DFT results

Crystal; Symmetry; Theory; DOS near E_F (about ±0.2 eV) [states/eV per atom]; Intraband plasma frequency ω_p (isotropic average) [eV]; Drude ħω_p (ab-plane component) [eV]; c-axis Drude plasma frequency [eV]; Mean ρ_0 × λ over crystal directions [10⁻¹⁶ Ω m²]; Bulk resistivity × MFP, basal plane [10⁻¹⁶ Ω m²]; experiment
NiSi2 (nickel disilicide); I4/mcm; DFT-PBEsol; 0.299; 5.247; 5.539; 4.610; 13.11; 12.01; "NiSi2 (Fm-3m): plasma energy = 4.6 eV (Drude fit to optical constants); NiSi2 (Fm-3m): plasma energy = 4.6 eV"